Simulation summary

1. FePS3 (iron phosphorus trisulfide) (space group C2/m, #12): BEEF-vdW (remark: without LO-TO splitting) ω_max(Γ) 552 cm^-1 [experiment: highest zone-centre phonon = 579 cm⁻¹ (single crystal, 295 K, Raman)]
2. SrMgF4 (strontium magnesium fluoride) (space group P21, #4): r²SCAN cell parameter a 7.461 Å, lattice parameter b 16.865 Å, lattice constant c 7.796 Å, β 105.02 degrees